Computed values

GGA-PBEsol run on Si2N2O in Imm2 finished: ΔEf = -1.7 eV atom⁻¹ [experiment: Si2N2O (sinoite, Cmc21): formation enthalpy -925 kJ/mol (298.15 K)]
GGA-PBEsol run on B1 ZrC finished: ΔEf = -0.9 eV atom⁻¹ [experiment: formation enthalpy -207.1 kJ/mol (298 K)]
LDA run on Zr2Ga3Al3 in P-4m2 finished: ΔEf = -0.5 eV atom⁻¹
PBE+U run on K4MgMn3F12 in Im-3m finished: ΔEf = -3.2 eV atom⁻¹
MACE-MPA-0+D3(BJ) (machine-learned potential) run on Sc2SnSiO7 in Cm finished: ΔEf = -3.0 eV atom⁻¹
revPBE run on anti-rutile Ti2N finished: ΔEf = -1.4 eV atom⁻¹ [experiment: formation enthalpy -397.4 kJ/mol (handbook value quoted as experimental)]
r2SCAN+rVV10 run on CdZnO2 in P4/mmm finished: ΔEf = -1.2 eV atom⁻¹
r²SCAN run on YLuO3 in P2_1/m finished: ΔEf = -3.9 eV atom⁻¹
GGA-PBEsol run on KNaMgF4 in I4mm finished: ΔEf = -3.1 eV atom⁻¹
GGA-PBEsol run on Pt2Ge in P63/mmc (remark: doubtful: it relaxed to a cell whose proportions differ from the given one's by over 8%) finished: ΔEf = -0.2 eV atom⁻¹
GGA-PBEsol run on TlAsGe2N4 in I-4 (remark: doubtful) finished: ΔEf = 0.4 eV atom⁻¹
SevenNet-0 (machine-learned potential) run on CsMnCl3 in R3m finished: ΔEf = -1.6 eV atom⁻¹ [experiment: CsMnCl3 (CsMnCl3-I, rhombohedral, R-3m): formation enthalpy -228.8 kcal/mol (298 K, solution calorimetry)]
rSCAN run on Hf3Si3P8 in C2 (remark: doubtful: it includes the strain energy of another functional's geometry) finished: ΔEf = -0.4 eV atom⁻¹
GGA-PBEsol run on ScAsO4 in I-4 finished: ΔEf = -2.2 eV atom⁻¹
optB88-vdW run on W3MoSi8 in P2/m finished: ΔEf = -0.2 eV atom⁻¹
rev-vdW-DF2 run on MoVSe4 in P-6m2 finished: ΔEf = -0.7 eV atom⁻¹
r²SCAN run on HfNbC2 in Fd-3m (remark: doubtful: it includes the strain energy of another functional's geometry) finished: ΔEf = -1.0 eV atom⁻¹
revPBE run on CdSnN2 in P-4m2 (remark: doubtful: it includes the strain energy of another functional's geometry) finished: ΔEf = 0.4 eV atom⁻¹
PBE+U run on NaMn4AgO8 in Pc finished: ΔEf = -1.8 eV atom⁻¹
MACE-MPA-0 (machine-learned potential) run on Ir2NiCuAl8 in C222 finished: ΔEf = -0.5 eV atom⁻¹
GGA-PBE run on ZrN in P63/mmc, started as P63/mmc finished: ΔEf = -1.8 eV atom⁻¹ [experiment: ZrN (B1, Fm-3m): formation enthalpy -368.4 kJ/mol]
GGA-PBE run on TaRuN2 in P-6m2 finished: ΔEf = -0.3 eV atom⁻¹
GGA-PBE run on RuAl in R-3m (remark: doubtful: it includes the strain energy of another functional's geometry) finished: ΔEf = -0.3 eV atom⁻¹ [experiment: RuAl (Pm-3m): formation enthalpy -120 kJ/mol, or -0.64 eV/atom]
GGA-PBEsol run on PtReSe4 in P2/m (remark: doubtful: it includes the strain energy of another functional's geometry) finished: ΔEf = -0.2 eV atom⁻¹